First-principles data

When unstrained Ta (Im-3m) is measured, the resistivity is 13.1 μΩ cm (polycrystal, 293 K, handbook value). DFT-PBEsol gives Ta in Im-3m (+2.4% strain along [111], no Poisson relaxation) an intrinsic resistivity at 300 K of 14.3 μΩ·cm.
DFT-HSE06 predicts that Zn2ZrN2 in P-3m1 has a calculated bandgap of 0.00 eV.
DFT-PBEsol predicts that NaAgF2 in P2_1/m has a calculated bandgap of 0.65 eV.
TM gives LiZn2AlS4 in I-42m a mh* (harmonic average over directions) of 0.552 m_e.
r²SCAN+SOC predicts that PtCdAg2 in P-6m2 (remark: doubtful: it includes the strain energy of another functional's geometry) has an E_f of -0.01 eV atom⁻¹.
PET-OMAD-S+D3(BJ) (machine-learned potential) predicts that SrLuAuSTe2 in Cmcm (remark: without LO-TO splitting) has a highest Γ-point phonon frequency of 255 cm-1.
BEEF-vdW predicts that SrLaPt2Zn2 in P-3m1 has an E_f of -0.83 eV atom⁻¹.
DFT-PBEsol predicts that MgBeSbH in P3m1 has an elastic stiffness coefficient c33 of 96.85 GPa, an elastic stiffness coefficient c44 of 25.77 GPa, a Hill-averaged Poisson ratio of 0.312, a longitudinal wave speed cL in a polycrystal of 4.666 km/s, a polycrystalline shear wave velocity of 2.439 km/s and a Debye characteristic temperature from elastic data of 328.1 K.
DFT-r2SCAN gives LaZnGa2 in R-3m (cell parameters taken from LaAuGa2) an intrinsic resistivity at 300 K of 33.8 μΩ·cm.
HSE06+D3 gives NBrCl in P-1 (under biaxial strain of +2.4% in the (100) plane) a calculated minimum direct energy gap of 3.246 eV.
DFT-PBEsol predicts that YCo4Ga in F-43m (-3% strain along [001], no Poisson relaxation) (remark: without LO-TO splitting) has a highest Γ-point phonon frequency of 345 cm-1.
DFT (LDA) gives NaAlSe2 in C2 (uniaxial [010] strain of -2.4%) a calculated bandgap of 2.45 eV.
PET-OMAD-S (machine-learned potential) predicts that ScSi in Pnma (remark: without LO-TO splitting) has a highest Γ-point phonon frequency of 409 cm-1.
DFT-r2SCAN predicts that ZrNi2Si2 in I4/mmm (under biaxial strain of +1.2% in the (001) plane) (remark: without LO-TO splitting) has a highest Γ-point phonon frequency of 488 cm-1.
When unstrained InSe (γ (3R), R3m) is measured, the highest zone-centre phonon is 225 cm⁻¹ (single crystal, A1 nonpolar mode, Raman scattering). rev-vdW-DF2 predicts that rock-salt InSe in Fm-3m (+3% uniaxial strain along [001], other dimensions held) (remark: without LO-TO splitting) has a highest Γ-point phonon frequency of 98 cm-1.
DFT-r2SCAN gives Ta3Nb4 in I4/mmm (under biaxial strain of -1.5% in the (110) plane) a DOS near EF (about ±0.2 eV) of 1.406 states/eV per atom, a strain energy of 6.533 meV/atom and a half-trace of the in-plane stress tensor (compression negative) of -3.697 GPa.
DFT-HSE06 predicts that HfRuIrAl in F-43m has an E_f of -1.24 eV atom⁻¹.
DFT (LDA) gives ZrVN2 in Pmma a DOS near EF (about ±0.2 eV) of 0.733 states/eV per atom and a max. atomic spin moment ms of 0.001 Bohr magnetons.
PET-OMat-S (machine-learned potential) gives BaCaCuIn in R3m an elastic stiffness coefficient c44 of 8.46 GPa, a Hill-averaged Poisson ratio of 0.319, a longitudinal wave speed cL in a polycrystal of 2.623 km/s, a polycrystalline shear wave velocity of 1.353 km/s and a Debye characteristic temperature from elastic data of 137.4 K.
DFT-HSE06 predicts that Cs2KAu3Br6 in C2/m has a calculated bandgap of 4.46 eV.
DFT-r2SCAN gives Nb3Mn in Cmmm a wavenumber of the lowest-lying optical phonon at the Brillouin zone centre (negative if imaginary) of 113.7 cm-1.
DFT-r2SCAN gives MgBe2Se3 in Cc a cell length a of 6.624 Å, a b of 11.59 Å, a lattice parameter c of 6.564 Å, a calculated density of 3.880 g/cm^3, an average nearest-neighbour interatomic distance of 2.287 Å and a lattice parameter β (conventional cell) of 108.4 degrees.
DFT-r2SCAN gives Y2Rh4GaB3C2 in Amm2 (remark: doubtful: the cell and its end members may not have kept one structure) a formation energy referenced to the I4/mmm phases of YRh2B2C and YRh2Ga2C of 57.66 meV/atom.
DFT-r2SCAN gives Mg4Pt3AuSb4 in P-43m an E_f of -0.74 eV atom⁻¹.